Computed values

[optB86b-vdW] jacobsite (manganese ferrite): bulk modulus B_0 = 160 GPa; vs observed: bulk modulus = 185 GPa (spinel)
[PBEsol] rock salt ytterbium monoselenide (Fm-3m, #225): a = 5.722 Å; vs observed: a = 5.932 Å (diffraction)